Task: estimate the PBEsol result for ReSb4 (rhenium antimonide) (space group P-1) (biaxial ε_∥ = +0.5%, (100) plane).
Answer: a-axis lattice constant 6.327 Å, unit cell dimension b 7.088 Å, lattice constant c 7.135 Å, crystallographic density D_x 8.531 g/cm3, ⟨d_NN⟩ 2.650 Å and smallest first-neighbour distance of rhenium 2.629 Å

Q: What does PBEsol give for intermetallic NbMo (space group R-3m)?
A: The a-axis lattice constant is 3.073 Å, the lattice constant c is 12.30 Å, the crystallographic density D_x is 9.350 g/cm3, the ⟨d_NN⟩ is 2.711 Å and the minimum distance from Mo to any other atom is 2.711 Å.

Q: What does r2SCAN give for BaZnF4 (space group Cmc21)?
A: The a-axis lattice constant is 4.212 Å, the unit cell dimension b is 14.50 Å, the lattice constant c is 5.822 Å, the crystallographic density D_x is 5.206 g/cm3, the ⟨d_NN⟩ is 2.107 Å and the smallest first-neighbour distance of barium is 2.639 Å.
Experimentally, BaZnF4 (Cmc21) has a = 4.19, b = 14.518, c = 5.836 Å (50 K, diffraction, on the paper's own axes).

Task: estimate the PBEsol result for CaGa2S4 (space group Cccm) (-0.75% uniaxial strain along [100]).
Answer: a-axis lattice constant 5.925 Å, unit cell dimension b 9.998 Å, lattice constant c 10.05 Å, crystallographic density D_x 3.434 g/cm3, ⟨d_NN⟩ 2.364 Å and smallest first-neighbour distance of calcium 2.950 Å

Task: estimate the PBEsol result for intermetallic CoPd (space group Pm-3m).
Answer: a-axis lattice constant 2.954 Å, crystallographic density D_x 10.65 g/cm3 and ⟨d_NN⟩ 2.558 Å

Q: What does PBEsol give for GaAlO3 (gallium aluminum oxide) (space group R3c) (ε_[0001] = +1.5%, uniaxial)?
A: The a-axis lattice constant is 4.875 Å, the lattice constant c is 13.40 Å, the crystallographic density D_x is 5.226 g/cm3, the ⟨d_NN⟩ is 1.889 Å, the smallest first-neighbour distance of gallium is 1.919 Å and the distance from gallium to the furthest atom in its first coordination sphere is 2.098 Å.

Q: What does PBE give for SiO2 (space group P6222) (+2.4% biaxial strain in the (0001) plane)?
A: The a-axis lattice constant is 5.230 Å, the lattice constant c is 5.425 Å, the crystallographic density D_x is 2.329 g/cm3, the ⟨d_NN⟩ is 1.630 Å, the smallest first-neighbour distance of oxygen is 1.630 Å and the distance from oxygen to the furthest atom in its first coordination sphere is 1.630 Å.
In the lab, unstrained SiO2 (high quartz (hexagonal, called α in source), P6222) shows a density of 2.533 g/cm³ (high-temperature form). In the lab, unstrained SiO2 (β-quartz, P6222) shows a = 5.01, c = 5.446 Å.

Q: What does PBE give for Cd2SeTe (space group P-6m2) (at a pressure of 3 GPa)?
A: The a-axis lattice constant is 4.117 Å, the lattice constant c is 6.828 Å, the crystallographic density D_x is 7.149 g/cm3, the ⟨d_NN⟩ is 2.901 Å, the smallest first-neighbour distance of tellurium is 2.980 Å and the distance from tellurium to the furthest atom in its first coordination sphere is 2.980 Å.

Q: What does r2SCAN give for β-Mo2N (biaxial ε_∥ = -1%, (001) plane)?
A: The a-axis lattice constant is 4.220 Å, the lattice constant c is 8.019 Å, the crystallographic density D_x is 9.577 g/cm3, the ⟨d_NN⟩ is 2.102 Å, the smallest first-neighbour distance of nitrogen is 2.102 Å and the distance from nitrogen to the furthest atom in its first coordination sphere is 2.112 Å.
When unstrained Mo2N (tetragonal, I41/amd) is measured, a = 4.21, c = 8.06 Å. When unstrained Mo2N (β, tetragonal, I41/amd) is measured, the density is 9.3 g/cm³.

Task: estimate the PBEsol result for Cd4SSeTe2 (space group Pm) (at a pressure of 1 GPa).
Answer: a-axis lattice constant 7.155 Å, unit cell dimension b 4.369 Å, lattice constant c 7.555 Å, crystallographic density D_x 5.736 g/cm3, ⟨d_NN⟩ 2.607 Å and smallest first-neighbour distance of sulfur 2.505 Å

Q: What does r²SCAN+D3(BJ) give for delta-GaSe (space group P63mc)?
A: The a-axis lattice constant is 3.755 Å, the lattice constant c is 32.07 Å, the crystallographic density D_x is 5.045 g/cm3, the ⟨d_NN⟩ is 2.444 Å, the smallest first-neighbour distance of selenium is 2.456 Å and the distance from selenium to the furthest atom in its first coordination sphere is 2.457 Å.
Measurements on it find a = 3.755, c = 31.99 Å (4-layer polytype, crystal structure determination). Measurements on GaSe (hexagonal) find a density of 5.03 g/cm³ (300 K).

Q: What does PBE give for KGdCr2O6 (potassium gadolinium chromium oxide) (space group P4/mmm)?
A: The a-axis lattice constant is 3.866 Å, the lattice constant c is 7.450 Å, the crystallographic density D_x is 5.911 g/cm3, the ⟨d_NN⟩ is 2.045 Å, the smallest first-neighbour distance of chromium is 1.828 Å and the distance from chromium to the furthest atom in its first coordination sphere is 1.948 Å.

Q: What does PBEsol give for rock-salt ZrN (space group Fm-3m)?
A: The a-axis lattice constant is 4.555 Å, the crystallographic density D_x is 7.397 g/cm3 and the ⟨d_NN⟩ is 2.277 Å.
As measured, ZrN (Fm-3m) has a = 4.61 Å (rock salt) and a density of 7.09 g/cm³ (fcc).

Q: What does PBE+D3(BJ) give for P (space group Cmce) (at a pressure of 1 GPa)?
A: The a-axis lattice constant is 3.336 Å, the unit cell dimension b is 10.07 Å, the lattice constant c is 4.049 Å, the crystallographic density D_x is 3.024 g/cm3, the ⟨d_NN⟩ is 2.232 Å and the smallest first-neighbour distance of phosphorus is 2.232 Å.
Experiment gives P (black phosphorus, Cmce) at ambient pressure a density of 2.7 g/cm³ (approximate). Experiment gives P (orthorhombic black phosphorus, Cmce) a = 3.313, b = 4.374, c = 10.47 Å (on the paper's own axes).

Q: What does PBEsol give for SiGe (space group P3m1) (at a pressure of 3 GPa)?
A: The a-axis lattice constant is 3.887 Å, the lattice constant c is 9.511 Å, the crystallographic density D_x is 4.032 g/cm3, the ⟨d_NN⟩ is 2.363 Å, the smallest first-neighbour distance of germanium is 2.379 Å and the distance from germanium to the furthest atom in its first coordination sphere is 2.426 Å.

Q: What does PBEsol give for Pt6HfSi2 (platinum hafnium silicide) (space group P-6) (at a pressure of 9 GPa)?
A: The a-axis lattice constant is 6.759 Å, the lattice constant c is 3.365 Å, the crystallographic density D_x is 17.53 g/cm3, the ⟨d_NN⟩ is 2.514 Å and the average Hf-site bond length (3 nearest neighbors) is 2.564 Å.

Q: What does PBE give for TiO2 (anatase) (ε_[110] = +1%, uniaxial)?
A: The a-axis lattice constant is 3.815 Å, the lattice constant c is 9.669 Å, the crystallographic density D_x is 3.771 g/cm3, the ⟨d_NN⟩ is 1.952 Å, the smallest first-neighbour distance of oxygen is 1.952 Å and the distance from oxygen to the furthest atom in its first coordination sphere is 2.001 Å.
As measured, unstrained TiO2 (anatase, I41/amd) has a = 3.776, c = 9.486 Å and a density of 3.9 g/cm³.

Task: estimate the PBE result for Cs4BiTaCl12 (cesium bismuth tantalum chloride) (space group R-3m) (biaxial ε_∥ = -0.5%, (0001) plane).
Answer: a-axis lattice constant 7.733 Å, crystallographic density D_x 3.342 g/cm3, ⟨d_NN⟩ 2.770 Å, smallest first-neighbour distance of tantalum 2.375 Å, distance from tantalum to the furthest atom in its first coordination sphere 2.375 Å and strain perpendicular to the (0001) plane 0.472 %

Task: estimate the PBE+D3(BJ) result for AlBNSb (space group Pmm2) (at 4.5 GPa).
Answer: a-axis lattice constant 2.816 Å, crystallographic density D_x 5.001 g/cm3, ⟨d_NN⟩ 1.761 Å, smallest first-neighbour distance of boron 1.333 Å, distance from boron to the furthest atom in its first coordination sphere 1.506 Å and change in cell volume -7.672 %

Q: What does PBE give for kappa-phase Zr9Mo4Ni?
A: The a-axis lattice constant is 8.797 Å and the lattice constant c is 8.454 Å.

Task: estimate the PBEsol result for PdNiSi2 (palladium nickel silicide) (space group P21) (ε_[001] = -2.25%, uniaxial).
Answer: a-axis lattice constant 4.519 Å, unit cell dimension b 4.895 Å, lattice constant c 4.560 Å, crystallographic density D_x 7.291 g/cm3, ⟨d_NN⟩ 2.409 Å and smallest first-neighbour distance of silicon 2.394 Å

Task: estimate the PBEsol result for Zr3CN2 (space group P-3m1) (-2% biaxial strain in the (0001) plane).
Answer: a-axis lattice constant 3.189 Å, lattice constant c 8.061 Å, crystallographic density D_x 7.336 g/cm3, ⟨d_NN⟩ 2.267 Å, smallest first-neighbour distance of zirconium 2.258 Å and distance from zirconium to the furthest atom in its first coordination sphere 2.306 Å

Q: What does rev-vdW-DF2 give for MnBi2P2I2 (space group R-3m)?
A: The a-axis lattice constant is 4.048 Å, the lattice constant c is 40.95 Å, the crystallographic density D_x is 6.762 g/cm3, the ⟨d_NN⟩ is 2.886 Å, the smallest first-neighbour distance of phosphorus is 2.685 Å and the distance from phosphorus to the furthest atom in its first coordination sphere is 2.838 Å.

Q: What does PBEsol give for Li12WMoN8 (lithium tungsten molybdenum nitride) (space group P-4m2)?
A: The a-axis lattice constant is 6.626 Å, the lattice constant c is 4.880 Å, the crystallographic density D_x is 3.683 g/cm3 and the ⟨d_NN⟩ is 1.964 Å.

Q: What does PBE give for La6Co6As17 (lanthanum cobalt arsenide) (space group I-43m)?
A: The a-axis lattice constant is 10.65 Å.

Task: estimate the PBE+U result for La3SmCr4O12 (lanthanum samarium chromium oxide) (space group Pm).
Answer: a-axis lattice constant 5.525 Å, unit cell dimension b 7.848 Å, lattice constant c 5.606 Å and interaxial angle β in the conventional cell 90.10 degrees

Task: estimate the PBEsol result for TiMo3N4 (space group P-6m2).
Answer: a-axis lattice constant 2.828 Å, lattice constant c 11.23 Å, crystallographic density D_x 8.359 g/cm3, ⟨d_NN⟩ 2.131 Å, smallest first-neighbour distance of molybdenum 2.119 Å and distance from molybdenum to the furthest atom in its first coordination sphere 2.218 Å

Task: estimate the PBEsol result for intermetallic LuVIn (space group Fmm2).
Answer: a-axis lattice constant 4.814 Å, unit cell dimension b 4.831 Å, lattice constant c 10.63 Å, crystallographic density D_x 9.155 g/cm3, ⟨d_NN⟩ 2.891 Å and smallest first-neighbour distance of lutetium 2.959 Å

Task: estimate the PBE result for Pb2HfTiO6 (lead hafnium titanium oxide) (space group P4mm) (P4mm before relaxation).
Answer: a-axis lattice constant 5.685 Å, lattice constant c 4.298 Å, crystallographic density D_x 8.807 g/cm3, ⟨d_NN⟩ 2.058 Å and minimum distance from Pb to any other atom 2.554 Å

Task: estimate the PBE result for Fe2ScIn3S8 (space group R-3m) (+0.75% biaxial strain in the (0001) plane).
Answer: a-axis lattice constant 7.608 Å, lattice constant c 18.14 Å, crystallographic density D_x 4.152 g/cm3, ⟨d_NN⟩ 2.423 Å, smallest first-neighbour distance of sulfur 2.326 Å and distance from sulfur to the furthest atom in its first coordination sphere 2.671 Å

Q: What does rVV10 give for NiI2 (nickel iodide) (space group C2/m) (ε_[100] = -2.4%, uniaxial)?
A: The a-axis lattice constant is 6.725 Å, the unit cell dimension b is 4.017 Å, the lattice constant c is 6.517 Å, the crystallographic density D_x is 5.897 g/cm3, the ⟨d_NN⟩ is 2.731 Å and the smallest first-neighbour distance of iodine is 2.731 Å.
As measured, NiI2 (C2/m) has a = 6.765, b = 3.919 Å (quoted from Kuindersma, on the paper's own axes). As measured, unstrained NiI2 (hexagonal, R-3m) has a density of 5.83 g/cm³.

Task: estimate the PBE result for MgZrOs2C4 (magnesium zirconium osmium carbide) (space group P4mm) (biaxial ε_∥ = +1%, (110) plane).
Answer: a-axis lattice constant 3.669 Å, lattice constant c 7.369 Å, crystallographic density D_x 9.108 g/cm3, ⟨d_NN⟩ 1.783 Å, smallest first-neighbour distance of magnesium 2.144 Å and distance from magnesium to the furthest atom in its first coordination sphere 2.144 Å